Relaxed structures from a DFT study of interstitial Ta in HfSiO4 (I41/amd)

They can include metastable forms and reference structures, such as a clean host or a free molecule. Learned potentials proposed many of the starting structures, and made any amorphous part.

A periodic cell (Hf16O64Si16Ta, charge +3), relaxed in r2SCAN with forces of up to 0.24 eV/Å left:
97
Lattice="6.5812 -6.5812 5.9708 6.5812 6.5812 5.9708 -6.5812 -6.5812 5.9708" pbc="T T T"
O 1.178 -1.525 2.554
O -1.258 -1.754 2.692
Si -0.012 -1.605 3.734
Hf 3.358 1.685 3.755
O 3.286 -0.419 4.088
O 3.289 -2.844 4.155
O 0.1 -2.824 4.793
O -0.006 -0.363 4.781
Hf 0.045 -4.914 5.195
Si 3.289 -1.607 5.224
O -2.008 -4.784 5.535
O 2.045 1.643 5.539
O 4.449 -4.904 5.599
O 4.484 1.659 5.631
O 2.059 -4.93 5.653
O -4.472 -4.919 5.813
O 2.08 -1.603 6.311
O 4.516 -1.598 6.288
Si 3.269 -4.922 6.731
Si -3.059 -4.769 6.709
Hf 0.022 -1.627 6.746
Hf 6.599 -1.611 6.724
Si 3.235 1.654 6.679
Hf 6.34 4.723 6.735
Ta -5.048 -6.488 7.015
O -0.024 -6.115 7.119
O 6.451 -3.684 7.086
O 6.595 0.396 7.127
O 6.612 2.778 7.122
O 6.126 -6.126 7.237
O -0.012 -3.678 7.153
O -3.07 -6.169 7.635
O 3.304 -6.129 7.822
O 3.309 -3.705 7.797
O 3.247 0.451 7.78
O 3.223 2.869 7.769
O -3.122 -3.679 7.859
Hf 3.254 -8.207 8.232
Si 0.009 -4.91 8.209
Si 6.378 -4.82 8.215
Hf 3.312 -1.635 8.191
Si 6.589 1.584 8.213
Hf -3.152 -8.331 8.271
O -1.171 -8.218 8.643
O 1.231 -8.17 8.626
O 7.81 -1.667 8.619
O 5.373 -1.646 8.634
O 7.911 -5.196 8.731
O 1.253 -1.607 8.674
O -1.186 -1.509 8.711
O 5.359 1.638 9.246
O -1.207 -4.957 9.302
O 1.214 -4.914 9.296
O 7.791 1.625 9.299
O 5.391 -4.788 9.444
Hf 3.329 1.673 9.62
Si 0.042 -8.184 9.712
Hf 3.256 -4.933 9.728
Si 6.6 -1.65 9.709
Hf 9.833 1.638 9.717
Si 0.054 -1.591 9.766
O 3.241 -9.449 10.127
O 3.316 -7.002 10.134
O 3.321 -2.863 10.094
O 9.819 -2.859 10.124
O 9.841 -0.419 10.128
O 3.35 -0.386 10.171
O 0.031 -9.406 10.773
O 0.023 -6.987 10.792
O -0.062 -2.855 10.79
O 6.661 -2.885 10.777
O 6.573 -0.426 10.782
O 0.167 -0.41 10.974
Hf -0.141 -11.395 11.137
Si 3.31 -8.225 11.209
Hf 0.003 -4.952 11.191
Si 3.423 -1.673 11.158
Si 9.791 -1.639 11.189
Hf 6.495 -4.91 11.337
O 2.059 -4.921 11.607
O 4.478 -4.928 11.677
O 2.161 -1.674 12.241
O 2.1 -8.246 12.297
O 4.54 -8.225 12.284
O 4.576 -1.737 12.282
O 10.985 -1.659 12.283
O 8.614 -1.606 12.287
Si 3.244 -4.94 12.714
Hf 6.613 -1.609 12.693
O 6.604 -6.131 13.131
O 6.601 -3.704 13.152
O 3.253 -6.145 13.792
O 3.251 -3.731 13.802
Hf 3.314 -8.173 14.203
Si 6.6 -4.927 14.222
O 5.351 -4.935 15.27
O 7.785 -4.94 15.339

A periodic cell (Hf16O64Si16Ta, charge +3, atomic moments summing to 1.7 μB), relaxed in r2SCAN with forces of up to 0.24 eV/Å left:
97
Lattice="6.5812 -6.5812 5.9708 6.5812 6.5812 5.9708 -6.5812 -6.5812 5.9708" pbc="T T T"
O -1.239 -1.721 2.636
O 1.202 -1.571 2.657
Si -0.056 -1.63 3.745
Hf 3.408 1.702 3.764
O 3.318 -0.42 4.101
O 3.333 -2.858 4.175
O 0.035 -2.844 4.799
O -0.038 -0.379 4.784
Hf 0.041 -4.924 5.189
Si 3.295 -1.608 5.233
O -2.048 -4.79 5.488
O 2.066 1.641 5.541
O 2.062 -4.926 5.644
O 4.461 -4.923 5.609
O 4.507 1.671 5.628
O -4.55 -5.071 5.997
O 2.07 -1.617 6.293
O 4.511 -1.59 6.304
Hf 6.369 4.783 6.615
Si 3.269 -4.921 6.728
Si -3.049 -4.783 6.701
Hf 0.001 -1.635 6.724
Hf 6.584 -1.599 6.724
Si 3.253 1.655 6.669
O -0.017 -6.132 7.115
O -0.017 -3.704 7.125
O 6.431 -3.663 7.098
O 6.609 0.432 7.109
O 6.623 2.84 7.099
O 6.203 -6.098 7.217
Ta -4.939 -6.498 7.453
O -2.916 -6.106 7.701
O 3.308 -6.131 7.81
O -3.139 -3.667 7.831
O 3.308 -3.704 7.8
O 3.257 0.449 7.764
O 3.246 2.87 7.754
Hf 3.265 -8.201 8.215
Si 0.021 -4.921 8.198
Si 6.34 -4.781 8.225
Hf 3.29 -1.636 8.201
Si 6.611 1.632 8.188
Hf -3.079 -8.379 8.309
O -1.126 -8.247 8.639
O 1.254 -8.189 8.621
O 7.789 -1.657 8.613
O -1.22 -1.591 8.623
O 1.222 -1.619 8.633
O 5.352 -1.637 8.639
O 7.843 -5.078 8.922
O 5.375 1.653 9.218
O -1.172 -4.926 9.315
O 1.228 -4.925 9.281
O 7.801 1.652 9.29
O 5.34 -4.793 9.439
Hf 3.35 1.665 9.582
Si 0.08 -8.217 9.723
Hf 3.25 -4.923 9.736
Si -0.003 -1.609 9.693
Si 6.581 -1.646 9.705
Hf 9.849 1.627 9.718
O 3.235 -9.459 10.117
O 3.308 -7.005 10.118
O 9.821 -2.855 10.11
O 3.258 -2.844 10.124
O 3.328 -0.378 10.145
O 9.844 -0.421 10.111
O -0.045 -2.86 10.749
O 0.048 -9.435 10.786
O 0.03 -7.002 10.784
O 6.641 -2.88 10.775
O -0.024 -0.42 10.825
O 6.565 -0.425 10.78
Hf -0.12 -11.458 11.159
Si 3.293 -8.227 11.191
Hf 0.024 -4.956 11.177
Si 3.351 -1.631 11.179
Si 9.791 -1.636 11.173
Hf 6.519 -4.917 11.318
O 2.071 -4.927 11.605
O 4.496 -4.926 11.678
O 2.084 -8.242 12.282
O 4.52 -8.221 12.258
O 4.533 -1.724 12.287
O 10.997 -1.665 12.257
O 2.095 -1.577 12.27
O 8.618 -1.608 12.276
Si 3.261 -4.948 12.709
Hf 6.607 -1.621 12.682
O 6.615 -6.133 13.132
O 6.627 -3.711 13.142
O 3.262 -6.15 13.785
O 3.248 -3.742 13.799
Hf 3.29 -8.18 14.171
Si 6.618 -4.927 14.226
O 5.364 -4.912 15.268
O 7.805 -4.939 15.353

A periodic cell (Hf16O64Si16Ta, charge +1), relaxed in r2SCAN with forces of up to 0.39 eV/Å left:
97
Lattice="6.5812 -6.5812 5.9708 6.5812 6.5812 5.9708 -6.5812 -6.5812 5.9708" pbc="T T T"
Ta 1.642 0.185 1.5
O -1.263 -1.759 2.664
O 1.185 -1.589 2.652
Si -0.055 -1.656 3.735
Hf 3.32 1.612 3.681
O 3.352 -0.447 4.134
O 3.303 -2.881 4.168
O 0.055 -2.865 4.8
O -0.058 -0.409 4.783
Hf 0.061 -4.95 5.17
Si 3.297 -1.653 5.231
O -1.991 -4.778 5.469
O 2.07 -4.953 5.632
O 4.463 -4.918 5.607
O 2.047 1.596 5.555
O 4.493 1.629 5.621
O -4.457 -5.031 5.877
O 2.069 -1.635 6.294
O 4.504 -1.648 6.315
Hf 6.453 4.88 6.648
Si 3.273 -4.946 6.721
Si -3.005 -4.846 6.678
Hf -0.004 -1.658 6.714
Hf 6.577 -1.636 6.71
Si 3.25 1.62 6.661
O 0.007 -6.155 7.11
O -0.007 -3.726 7.122
O 6.436 -3.708 7.114
O 6.594 0.407 7.109
O 6.62 2.838 7.095
O 6.041 -6.15 7.277
O -2.758 -6.161 7.624
O 3.267 -6.157 7.805
O -3.161 -3.714 7.804
O 3.281 -3.729 7.797
O 3.261 0.417 7.766
O 3.231 2.833 7.755
Hf 3.268 -8.234 8.193
Si -0.001 -4.946 8.196
Si 6.276 -4.841 8.237
Hf 3.28 -1.66 8.205
Si 6.607 1.629 8.17
Hf -3.176 -8.282 8.273
O -1.145 -8.28 8.629
O 1.245 -8.227 8.624
O 5.345 -1.674 8.641
O 7.779 -1.676 8.606
O -1.228 -1.646 8.606
O 1.209 -1.631 8.624
O 7.721 -5.02 9.052
O 5.371 1.634 9.204
O 1.202 -4.952 9.285
O -1.19 -4.92 9.311
O 7.8 1.621 9.278
O 5.262 -4.787 9.446
Hf 3.336 1.643 9.606
Si 0.051 -8.259 9.718
Hf 3.212 -4.951 9.75
Si 6.575 -1.671 9.703
Si -0.019 -1.649 9.687
Hf 9.876 1.628 9.706
O 3.226 -9.476 10.106
O 3.291 -7.026 10.12
O 3.216 -2.863 10.119
O 9.805 -2.892 10.09
O 9.849 -0.454 10.108
O 3.339 -0.408 10.136
O -0.024 -2.878 10.75
O 0.049 -9.473 10.794
O 0.011 -7.034 10.781
O 6.632 -2.895 10.779
O -0.068 -0.444 10.788
O 6.565 -0.446 10.77
Hf -0.054 -11.541 11.232
Si 3.282 -8.253 11.185
Hf -0.018 -4.953 11.182
Si 3.332 -1.655 11.185
Si 9.807 -1.681 11.17
Hf 6.519 -4.938 11.284
O 2.056 -4.959 11.612
O 4.485 -4.945 11.684
O 4.513 -8.256 12.247
O 2.079 -8.264 12.282
O 4.542 -1.77 12.253
O 11.004 -1.704 12.259
O 2.094 -1.582 12.271
O 8.613 -1.647 12.264
Si 3.25 -4.954 12.718
Hf 6.589 -1.654 12.697
O 6.596 -6.165 13.121
O 6.628 -3.746 13.133
O 3.263 -6.176 13.78
O 3.234 -3.746 13.796
Hf 3.282 -8.219 14.175
Si 6.608 -4.961 14.223
O 5.368 -4.952 15.268
O 7.81 -4.984 15.331

A periodic cell (Hf16O64Si16Ta, charge +1, atomic moments summing to 1.5 μB), relaxed in r2SCAN with forces of up to 0.29 eV/Å left:
97
Lattice="6.5812 -6.5812 5.9708 6.5812 6.5812 5.9708 -6.5812 -6.5812 5.9708" pbc="T T T"
Ta 1.638 0.135 1.496
O -1.248 -1.75 2.666
O 1.212 -1.671 2.683
Si -0.037 -1.674 3.742
Hf 3.35 1.654 3.742
O 3.315 -0.433 4.122
O 3.312 -2.882 4.169
O 0.025 -2.875 4.821
O -0.043 -0.422 4.781
Hf 0.036 -4.951 5.195
Si 3.288 -1.641 5.221
O -2.021 -4.804 5.519
O 2.063 -4.955 5.634
O 4.464 -4.928 5.596
O 2.062 1.615 5.577
O 4.492 1.638 5.631
O -4.482 -4.993 5.822
O 2.065 -1.636 6.291
O 4.502 -1.63 6.301
Si 3.274 -4.946 6.714
Si -3.081 -4.832 6.701
Hf -0.006 -1.658 6.721
Hf 6.576 -1.634 6.706
Si 3.257 1.629 6.691
Hf 6.448 4.827 6.669
O -0.009 -6.154 7.117
O -0.008 -3.723 7.139
O 6.457 -3.697 7.087
O 6.587 0.399 7.117
O 6.599 2.804 7.098
O 6.121 -6.14 7.225
O -2.841 -6.146 7.688
O 3.283 -6.155 7.8
O -3.181 -3.7 7.831
O 3.283 -3.724 7.779
O 3.264 0.421 7.781
O 3.242 2.841 7.776
Hf -3.17 -8.338 8.249
Hf 3.275 -8.233 8.2
Si 0 -4.946 8.204
Si 6.353 -4.828 8.216
Hf 3.282 -1.659 8.198
Si 6.588 1.61 8.19
O -1.145 -8.268 8.618
O 1.248 -8.217 8.622
O 5.348 -1.669 8.63
O 7.781 -1.669 8.609
O -1.226 -1.628 8.619
O 1.211 -1.634 8.625
O 7.75 -4.985 9.104
O 5.36 1.625 9.235
O 1.211 -4.956 9.283
O -1.189 -4.927 9.322
O 7.79 1.619 9.285
O 5.291 -4.805 9.396
Hf 3.316 1.637 9.645
Si 0.048 -8.24 9.705
Hf 3.237 -4.95 9.723
Si 6.573 -1.666 9.699
Si -0.011 -1.64 9.697
Hf 9.857 1.628 9.702
O 3.237 -9.471 10.115
O 3.3 -7.026 10.117
O 3.246 -2.873 10.097
O 9.822 -2.878 10.114
O 3.32 -0.421 10.138
O 9.846 -0.443 10.11
O -0.033 -2.881 10.748
O 0.035 -9.46 10.774
O 0.011 -7.024 10.779
O 6.621 -2.89 10.773
O -0.034 -0.432 10.797
O 6.557 -0.445 10.772
Hf -0.077 -11.507 11.174
Si 3.285 -8.248 11.189
Hf -0.001 -4.952 11.186
Hf 6.542 -4.944 11.24
Si 3.314 -1.673 11.177
Si 9.81 -1.659 11.183
O 2.067 -4.963 11.604
O 4.497 -4.956 11.653
O 2.067 -1.665 12.24
O 2.076 -8.253 12.279
O 4.509 -8.25 12.26
O 4.526 -1.754 12.251
O 11.004 -1.687 12.269
O 8.61 -1.636 12.266
Si 3.269 -4.973 12.698
Hf 6.583 -1.652 12.687
O 6.593 -6.16 13.106
O 6.616 -3.74 13.112
O 3.27 -6.184 13.771
O 3.258 -3.779 13.79
Hf 3.282 -8.217 14.184
Si 6.6 -4.952 14.197
O 7.795 -4.965 15.311
O 5.365 -4.943 15.257

A periodic cell (Hf16O64Si16Ta, charge -1), relaxed in r2SCAN with forces of up to 0.73 eV/Å left:
97
Lattice="6.5812 -6.5812 5.9708 6.5812 6.5812 5.9708 -6.5812 -6.5812 5.9708" pbc="T T T"
Ta 1.702 -0.058 2.237
O 1.261 -2.139 2.513
O -1.199 -1.678 2.618
Si 0.08 -1.448 3.68
Hf 3.379 1.696 3.729
O 3.078 -0.485 4.072
O 3.383 -2.907 4.17
O 0.034 -2.764 4.785
O -0.221 -0.406 4.985
Hf -0.088 -4.849 5.221
Si 3.245 -1.667 5.213
O -4.532 -4.716 5.46
O 4.473 -4.951 5.626
O 2.035 -4.923 5.642
O 4.49 1.568 5.624
O -2.174 -4.972 5.661
O 2.057 1.621 5.654
O 2.055 -1.66 6.306
O 4.489 -1.562 6.256
Si 3.265 -4.923 6.712
Hf -0.048 -1.624 6.693
Hf 6.567 -1.645 6.711
Si 3.277 1.629 6.718
Hf 6.529 4.846 6.715
Si -3.489 -5.019 6.764
O 6.426 -6.141 7.068
O -0.026 -3.71 7.109
O 6.507 -3.699 7.111
O 6.457 2.777 7.061
O -0.002 -6.14 7.15
O 6.568 0.393 7.154
O 3.299 -6.133 7.8
O -3.259 -3.739 7.825
O 3.294 -3.695 7.785
O 3.276 0.429 7.805
O 3.305 2.869 7.763
O -2.797 -6.199 7.936
Hf -3.074 -8.445 8.208
Hf 3.358 -8.217 8.21
Si 0.013 -4.909 8.206
Si 6.532 -4.889 8.208
Hf 3.266 -1.623 8.208
Si 6.553 1.631 8.21
O -1.081 -8.277 8.617
O 1.305 -8.21 8.637
O 5.337 -1.65 8.632
O 7.777 -1.655 8.616
O 1.214 -1.633 8.61
O -1.226 -1.661 8.652
O 1.251 -4.924 9.262
O 5.343 -4.863 9.305
O 7.787 -4.78 9.346
O 7.784 1.646 9.266
O 5.353 1.67 9.306
O -1.132 -4.813 9.356
Si 0.1 -8.222 9.709
Hf 3.289 -4.922 9.708
Si 0.014 -1.634 9.698
Si 6.566 -1.621 9.704
Hf 9.834 1.6 9.712
Hf 3.268 1.692 9.721
O 3.349 -9.398 10.069
O 3.316 -6.984 10.143
O 9.875 -2.85 10.133
O 3.302 -0.411 10.11
O 9.85 -0.43 10.117
O 3.206 -2.844 10.159
O 0.004 -9.423 10.785
O 0.031 -6.994 10.766
O 0.075 -2.846 10.792
O 6.595 -2.83 10.789
O 0.022 -0.413 10.761
O 6.567 -0.392 10.774
Hf -0.018 -11.497 11.146
Si 3.293 -8.23 11.193
Hf 0.003 -4.938 11.195
Hf 6.559 -4.919 11.241
Si 3.31 -1.601 11.203
Si 9.859 -1.634 11.193
O 2.057 -4.969 11.621
O 4.486 -4.942 11.602
O 2.046 -8.253 12.242
O 4.551 -1.738 12.246
O 4.461 -8.286 12.317
O 8.656 -1.625 12.271
O 11.076 -1.65 12.252
O 2.128 -1.435 12.345
Si 3.284 -5.037 12.678
Hf 6.625 -1.609 12.672
O 6.543 -6.135 13.141
O 6.564 -3.7 13.09
O 3.273 -6.243 13.75
O 3.34 -3.856 13.769
Hf 3.279 -8.294 14.176
Si 6.551 -4.907 14.179
O 7.779 -4.898 15.216
O 5.344 -4.92 15.268

A periodic cell (Hf16O64Si16Ta, charge -3), relaxed in r2SCAN:
97
Lattice="6.5812 -6.5812 5.9708 6.5812 6.5812 5.9708 -6.5812 -6.5812 5.9708" pbc="T T T"
O 1.174 -1.872 2.714
O -1.294 -1.799 2.724
Si -0.055 -1.711 3.744
Hf 3.193 1.705 3.932
O 3.309 -2.832 4.13
O 3.265 -0.4 4.092
O -0.052 -0.446 4.757
O 0.02 -2.877 4.867
Hf 0.209 -4.938 5.222
Si 3.291 -1.612 5.187
O 4.546 -4.963 5.403
O -4.494 -4.854 5.506
O -1.932 -4.804 5.507
O 2.229 -4.931 5.622
O 2.058 1.657 5.745
O 4.496 1.626 5.787
O 4.502 -1.643 6.283
O 2.079 -1.528 6.263
Hf 0.038 -1.653 6.706
Hf 6.576 -1.644 6.698
Si 3.511 -4.896 6.771
Si 3.271 1.648 6.828
Hf 6.683 5.011 6.784
O 0.212 -6.172 7.091
Si -2.193 -4.895 7.101
O 6.583 -3.814 7.108
O 6.619 2.849 7.117
O 0.278 -3.631 7.159
O 6.62 0.395 7.159
O -3.033 -6.291 7.398
Ta -4.96 -5.365 7.439
O 6.285 -6.294 7.595
O 3.085 -6.169 7.835
Si 5.474 -4.877 7.834
O -3.298 -3.825 7.822
O 3 -3.626 7.761
O 3.272 2.887 7.849
O 3.286 0.417 7.865
Hf -3.373 -8.192 8.141
Hf 3.274 -8.203 8.223
Si -0.222 -4.901 8.154
Hf 3.249 -1.652 8.218
Si 6.6 1.648 8.201
O 1.203 -8.247 8.632
O -1.229 -8.14 8.59
O 5.368 -1.7 8.6
O 7.803 -1.689 8.597
O -1.216 -1.648 8.641
O 1.207 -1.527 8.652
O 5.382 1.647 9.242
O 1.062 -4.932 9.302
O 7.822 1.641 9.29
O 7.8 -4.89 9.413
O 5.22 -4.765 9.428
O -1.255 -4.951 9.525
Si -0.03 -8.171 9.677
Hf 3.081 -4.935 9.701
Si 6.59 -1.661 9.678
Si -0.002 -1.614 9.734
Hf 9.92 1.667 9.687
Hf 3.332 1.662 9.788
O 3.253 -9.421 10.121
O 3.269 -2.874 10.055
O 9.907 -2.817 10.149
O 9.859 -0.432 10.08
O 3.272 -6.998 10.171
O 3.327 -0.444 10.171
O 6.609 -0.418 10.723
O -0.036 -9.391 10.752
O 0.008 -7.006 10.812
O -0.009 -2.832 10.79
O 6.633 -2.841 10.771
O 0.024 -0.401 10.826
Hf 0.109 -11.457 10.995
Hf 6.541 -4.921 11.105
Si 3.284 -8.242 11.215
Hf -0.043 -4.902 11.213
Si 3.348 -1.711 11.179
Si 9.907 -1.592 11.22
O 2.053 -4.945 11.604
O 4.491 -4.941 11.653
O 2.135 -1.899 12.221
O 4.592 -1.779 12.197
O 2.068 -8.269 12.292
O 4.5 -8.287 12.299
O 8.674 -1.667 12.265
O 11.106 -1.552 12.303
Si 3.274 -4.944 12.693
Hf 6.611 -1.623 12.667
O 6.589 -6.164 13.025
O 6.598 -3.695 13.045
O 3.247 -6.195 13.734
O 3.267 -3.742 13.779
Si 6.6 -4.935 14.068
Hf 3.293 -8.232 14.196
O 5.369 -4.965 15.099
O 7.819 -4.926 15.143

A periodic cell (Hf16O64Si16Ta, charge -3, atomic moments summing to 1.4 μB), relaxed in r2SCAN with forces of up to 0.17 eV/Å left:
97
Lattice="6.5812 -6.5812 5.9708 6.5812 6.5812 5.9708 -6.5812 -6.5812 5.9708" pbc="T T T"
Ta 1.64 1.222 1.489
O -1.28 -1.813 2.701
O 1.189 -1.778 2.662
Si -0.034 -1.679 3.715
Hf 3.157 1.676 3.936
O 3.307 -2.837 4.134
O 3.319 -0.416 4.122
O 0.07 -2.857 4.83
O -0.058 -0.436 4.751
Hf 0.217 -4.922 5.213
Si 3.308 -1.629 5.209
O 4.558 -4.962 5.403
O -4.473 -4.839 5.476
O -1.909 -4.751 5.491
O 2.24 -4.931 5.628
O 2.054 1.64 5.764
O 4.503 1.618 5.796
O 4.514 -1.677 6.303
O 2.09 -1.536 6.274
Hf 0.04 -1.653 6.686
Hf 6.581 -1.656 6.71
Hf 6.613 4.98 6.746
Si 3.531 -4.906 6.773
Si 3.276 1.639 6.832
O 0.196 -6.176 7.094
Si -2.201 -4.893 7.076
O 6.607 -3.825 7.133
O 0.268 -3.64 7.138
O 6.614 2.853 7.115
O 6.626 0.392 7.157
O -3.029 -6.311 7.286
O 6.317 -6.316 7.666
O 3.094 -6.176 7.832
O -3.32 -3.826 7.792
O 3.026 -3.64 7.785
O 3.275 2.884 7.847
Si 5.492 -4.893 7.851
O 3.296 0.407 7.869
Hf -3.32 -8.189 8.179
Hf 3.27 -8.207 8.226
Si -0.239 -4.904 8.151
Hf 3.251 -1.654 8.237
Si 6.606 1.646 8.197
O 1.208 -8.253 8.634
O -1.217 -8.157 8.605
O -1.224 -1.679 8.62
O 5.365 -1.7 8.611
O 7.8 -1.685 8.603
O 1.201 -1.535 8.649
O 5.393 1.644 9.24
O 1.051 -4.93 9.297
O 7.832 1.649 9.281
O 7.768 -4.837 9.449
O 5.198 -4.739 9.435
O -1.266 -4.96 9.521
Si -0.014 -8.19 9.69
Hf 3.074 -4.922 9.711
Si 6.587 -1.651 9.686
Si -0.017 -1.63 9.715
Hf 9.927 1.659 9.69
Hf 3.338 1.672 9.785
O 3.258 -9.403 10.106
O 3.219 -2.858 10.095
O 9.896 -2.829 10.134
O 9.859 -0.439 10.078
O 3.266 -6.988 10.168
O 3.346 -0.436 10.173
O 6.608 -0.405 10.727
O -0.023 -9.409 10.763
O 0.013 -7.019 10.817
O -0.014 -2.837 10.79
O 6.615 -2.82 10.79
O -0.032 -0.416 10.8
Hf 0.136 -11.487 10.99
Hf 6.536 -4.908 11.109
Si 3.285 -8.233 11.209
Hf -0.055 -4.92 11.207
Si 3.325 -1.68 11.208
Si 9.887 -1.608 11.206
O 2.041 -4.934 11.613
O 4.48 -4.941 11.656
O 4.571 -1.805 12.223
O 2.072 -8.266 12.291
O 4.505 -8.283 12.285
O 2.104 -1.778 12.264
O 8.665 -1.672 12.262
O 11.09 -1.573 12.29
Si 3.267 -4.938 12.697
Hf 6.604 -1.625 12.668
O 6.578 -6.173 13.025
O 6.597 -3.697 13.047
O 3.246 -6.191 13.737
O 3.261 -3.73 13.779
Si 6.596 -4.942 14.063
Hf 3.29 -8.239 14.186
O 5.368 -4.964 15.097
O 7.82 -4.941 15.131

A periodic cell (Hf16O64Si16Ta, charge +5), relaxed in r2SCAN with forces of up to 0.14 eV/Å left:
97
Lattice="6.5812 -6.5812 5.9708 6.5812 6.5812 5.9708 -6.5812 -6.5812 5.9708" pbc="T T T"
O -1.183 -1.793 2.645
O 1.246 -1.847 2.587
Si 0.127 -1.836 3.71
Hf 3.355 1.599 3.734
O 3.273 -2.901 4.143
O 3.259 -0.466 4.118
O -0.138 -0.292 4.317
O 0.052 -2.84 4.916
Hf 0.004 -4.953 5.241
Si 3.26 -1.674 5.204
O -4.513 -5.007 5.633
O -2.071 -4.919 5.642
O 4.547 -4.895 5.628
O 4.524 1.566 5.641
O 2.08 -5.009 5.67
O 2.089 1.582 5.659
O 4.479 -1.684 6.284
O 2.029 -1.606 6.274
Hf 6.542 -1.628 6.552
Hf 6.654 4.736 6.597
Si -3.298 -4.958 6.716
Si 3.32 -4.853 6.67
Si 3.313 1.555 6.712
Hf 0.013 -1.74 6.822
O 6.677 -3.71 6.971
O -0.014 -6.184 7.111
O 6.555 2.752 7.09
O 6.463 -6.326 7.188
O 0.018 -3.76 7.171
O 6.628 0.329 7.185
O -3.281 -6.163 7.807
O 3.588 -6.114 7.798
O -3.332 -3.719 7.774
O 3.203 -3.723 7.821
O 3.327 0.383 7.81
O 3.289 2.775 7.792
Hf 3.149 -8.454 8.138
Hf -3.265 -8.251 8.201
Si -0.02 -4.997 8.207
Hf 3.265 -1.619 8.187
Si 6.596 1.58 8.228
Si 6.996 -3.796 8.517
O -1.215 -8.253 8.582
O 1.208 -8.186 8.603
Ta 5.362 -6.349 8.618
O -1.206 -1.687 8.628
O 1.212 -1.657 8.628
O 5.326 -1.693 8.618
O 7.643 -2.179 8.685
O 5.506 -4.515 9.188
O -1.203 -4.968 9.302
O 1.203 -5.048 9.288
O 5.381 1.656 9.305
O 7.809 1.655 9.3
O 7.871 -4.808 9.353
Si -0.023 -8.256 9.66
Si 0.007 -1.676 9.71
Hf 3.308 1.617 9.735
Hf 9.885 1.623 9.678
Hf 3.094 -4.744 9.815
Si 6.449 -1.618 9.764
O 3.554 -6.965 10.017
O 3.246 -9.409 10.088
O 9.925 -2.906 10.113
O 3.253 -2.803 10.131
O 9.814 -0.484 10.076
O 3.322 -0.413 10.102
O 0.005 -9.475 10.707
O -0.036 -7.045 10.75
O 0.044 -2.936 10.745
O 6.501 -2.851 10.833
O -0.001 -0.492 10.808
O 6.627 -0.403 10.751
Hf 0.028 -11.549 11.136
Si 3.347 -8.188 11.171
Hf -0.037 -5.005 11.205
Si 9.88 -1.683 11.177
Si 3.304 -1.583 11.207
Hf 6.649 -4.872 11.32
O 2.07 -4.94 11.625
O 4.51 -4.933 11.55
O 2.104 -8.139 12.237
O 4.562 -8.227 12.256
O 8.648 -1.698 12.266
O 11.079 -1.69 12.294
O 2.09 -1.635 12.267
O 4.526 -1.621 12.259
Si 3.33 -4.963 12.691
Hf 6.552 -1.643 12.704
O 6.581 -6.19 13.023
O 6.621 -3.754 13.129
O 3.301 -6.187 13.756
O 3.347 -3.745 13.755
Hf 3.365 -8.254 14.172
Si 6.597 -5.01 14.177
O 5.384 -5.029 15.248
O 7.816 -5.008 15.247

A periodic cell (Hf16O64Si16Ta, charge -2, atomic moments summing to 0.8 μB), relaxed in r2SCAN with forces of up to 0.15 eV/Å left:
97
Lattice="6.5812 -6.5812 5.9708 6.5812 6.5812 5.9708 -6.5812 -6.5812 5.9708" pbc="T T T"
O 1.201 -1.789 2.705
O -1.264 -1.743 2.699
Si -0.038 -1.7 3.738
Hf 3.306 1.666 3.973
O 3.296 -2.845 4.123
O 3.31 -0.423 4.153
O 0.004 -2.885 4.843
O -0.034 -0.451 4.766
Hf 0.177 -4.945 5.223
Si 3.295 -1.649 5.215
O 4.516 -4.962 5.392
O -4.576 -4.868 5.484
O -1.997 -4.917 5.549
O 2.202 -4.932 5.614
O 2.077 1.65 5.734
O 4.499 1.646 5.785
O 4.504 -1.692 6.304
O 2.077 -1.556 6.277
Hf 0.034 -1.659 6.702
Hf 6.576 -1.626 6.697
Si 3.465 -4.888 6.77
Si 3.272 1.649 6.836
Hf 6.679 5.034 6.763
O 0.216 -6.176 7.1
O 6.558 -3.803 7.084
O 0.277 -3.642 7.141
O 6.617 2.867 7.133
Si -2.201 -4.889 7.154
O 6.603 0.413 7.16
O 6.257 -6.232 7.448
Ta -5.019 -5.288 7.383
O -3.121 -6.185 7.725
O 3.083 -6.175 7.826
Si 5.433 -4.849 7.801
O -3.318 -3.808 7.816
O 2.961 -3.633 7.788
O 3.297 0.414 7.864
O 3.279 2.884 7.857
Hf -3.327 -8.23 8.182
Hf 3.286 -8.203 8.22
Si -0.194 -4.901 8.155
Hf 3.246 -1.66 8.23
Si 6.584 1.66 8.21
O 1.213 -8.245 8.629
O -1.22 -8.149 8.597
O -1.218 -1.669 8.632
O 5.368 -1.693 8.6
O 7.802 -1.69 8.588
O 1.202 -1.536 8.644
O 1.08 -4.931 9.309
O 7.811 1.644 9.29
O 5.375 1.652 9.271
O 7.92 -5 9.372
O 5.266 -4.803 9.407
O -1.219 -4.936 9.541
Si -0.015 -8.162 9.678
Hf 3.102 -4.939 9.704
Si 6.592 -1.665 9.673
Si -0.005 -1.62 9.724
Hf 9.89 1.645 9.677
Hf 3.313 1.652 9.781
O 3.276 -9.437 10.129
O 3.309 -2.878 10.085
O 9.856 -0.451 10.074
O 3.278 -7.005 10.162
O 9.915 -2.847 10.151
O 3.29 -0.447 10.16
O -0.041 -9.387 10.741
O 6.63 -2.861 10.749
O 6.616 -0.43 10.728
O 0.01 -6.998 10.816
O 0.012 -2.824 10.799
O 0.001 -0.394 10.795
Hf 0.018 -11.449 10.908
Hf 6.571 -4.941 11.088
Si 3.287 -8.246 11.211
Hf -0.006 -4.889 11.232
Si 3.34 -1.695 11.191
Si 9.908 -1.613 11.214
O 2.073 -4.941 11.608
O 4.513 -4.947 11.638
O 4.569 -1.659 12.239
O 2.065 -8.265 12.282
O 4.5 -8.29 12.299
O 2.147 -1.875 12.253
O 8.677 -1.68 12.261
O 11.106 -1.57 12.296
Si 3.301 -4.947 12.686
Hf 6.625 -1.62 12.662
O 6.588 -6.163 13.006
O 6.589 -3.691 13.019
O 3.254 -6.191 13.734
O 3.297 -3.742 13.772
Si 6.593 -4.931 14.036
Hf 3.292 -8.235 14.19
O 5.361 -4.958 15.079
O 7.803 -4.919 15.117
